DFT results

PBE predicts that a 2D form of titanium disulphide has an average nearest-neighbour interatomic distance of 2.431 Å, a distance between the outermost atomic planes of 2.838 Å, an a of 3.419 Å and a mean distance between the titanium site and the 6 closest atoms of 2.431 Å.

PBE0 predicts that ordered Ge₀.₅Si₀.₅O₂ [Cmmm] has a theoretical minimum direct energy gap of 5.419 eV.

MACE-MPA-0 (machine-learned potential) predicts that Pd₃Ni₅Si₈ [Pm] ((010)-plane biaxial strain: +3%, cell clamped out of plane) has a strain-induced change in total energy of 24.16 meV atom⁻¹ and a mean in-plane stress (negative in compression) of 9.075 GPa.

LDA predicts that GeSi3O8 [P3] (-1.5% biaxial strain in the (0001) plane) has a theoretical band-gap energy of 4.7 eV.

optB88-vdW predicts that Mo2STe3 [P3m1] has a ΔHf of -0.4 eV/atom.

PBEsol predicts that SnZnGe₂N₄ [Cm] has a V/N of 13 Å^3/atom.

r2SCAN predicts that a 2D form of Bi₂SeTe₂ (uniaxial strain of +1% in the sheet plane, transverse to the shortest primitive vector) has an average electron effective mass of 0.12 m₀.

r2SCAN predicts that GeSi₂O₆ [C222] (-0.5% axial strain in the [100] direction) has a V/N of 14 Å^3/atom.

PBEsol gives Mg₂Dy [P6₃/mmc] a ΔHf of 0.0 eV/atom.

Stillinger-Weber (force field) gives 15R-zinc monosulfide an E − EWZ of 0.00 meV atom⁻¹.

r2SCAN predicts that Nb2CN [P4/mmm] (+1.5% shear strain between [001] and [110]) has a mean magnitude of the group velocity on the Fermi surface of 7.964 10⁵ m/s, a strain-induced change in total energy of 1.073 meV atom⁻¹ and a stress in shear of 2.137 GPa.

PBE gives ordered Ge₀.₇₅Si₀.₂₅O₂ [C2] (+1% axial strain in the [100] direction) a V/N of 16 Å^3/atom.

PBE+D3 gives InBAsSb [P3m1] (remark: doubtful) an isotropic shear modulus μ (Hill approximation) of 37.99 GPa, a Young's modulus (Voigt–Reuss–Hill average) of 95.69 GPa, an elastic tensor component C11 of 115.0 GPa, an elastic tensor component C12 of 39.97 GPa, an elastic tensor component C13 of 29.69 GPa and an elastic tensor component C33 of 174.3 GPa.

r2SCAN gives cubic perovskite potassium lead tribromide a B0 of 21 GPa.

PBE+D3(BJ) gives ZnCdIn₄O₈ [F4̄3m] (remark: doubtful: it includes the strain energy of another functional's geometry) a ΔHf of -1.5 eV/atom.

PBEsol gives NaZnAs [P4/nmm] (biaxial ε∥ = +2.25%, (001) plane) an εzz (z normal to the (001) plane) of -1.477 %.

LDA gives ordered PbS₀.₅Se₀.₅ [P1̄] (P1̄ atomic arrangement) a ΔHf of -0.6 eV/atom.

PET-MAD-S 1.6 (machine-learned potential) predicts that erniggliite (Tl₂As₂SnS₆) has a ΔHf of -0.4 eV/atom.

MACE-MPA-0+D3(BJ) (machine-learned potential) predicts that ordered Hf₀.₂₅Ti₀.₇₅O₂ [C2/m] ((100)-plane biaxial strain: +4.5%, cell clamped out of plane) has a strain-induced change in total energy of 66.71 meV atom⁻¹ and a mean in-plane stress (negative in compression) of 19.71 GPa.

PBEsol predicts that TaWMo₂N₄ [P3m1] (-0.5% axial strain in the [0001] direction) has an a of 2.853 Å, a unit-cell parameter c of 22.75 Å, a crystallographic density Dx of 12.69 g/cm³, an average nearest-neighbour interatomic distance of 2.169 Å, a shortest Mo–neighbor distance in the first coordination shell of 2.152 Å and a distance from Mo to its farthest first-shell neighbor of 2.185 Å.

PW91 predicts that NiWF6 [R-3] (remark: doubtful) has a ΔHf of -2.1 eV/atom.

Stillinger-Weber (force field) predicts that wurtzite CdTe [P63mc] (-1% biaxial strain in the (0001) plane) has a V/N of 34 Å^3/atom. Experiment gives unstrained CdTe (F-43m) a volume of 34.01 Å³/atom (diffraction).

PBE gives defect antifluorite Li₆CoO₄ a V/N of 9 Å^3/atom.

HSE06@PBE predicts that Ga₄Br₇ [R3̄m] has a theoretical minimum direct energy gap of 2.914 eV.